Simulation summary

Crystal	Space group	Functional	Volume per atom [Å^3/atom]	measured
wurtzite GaN	P63mc	rev-vdW-DF2	11.6	volume 11.52 Å³/atom (diffraction)
zircon-type GdVO₄	-	HSE06	13.7	volume 13.86 Å³/atom (293 K, diffraction)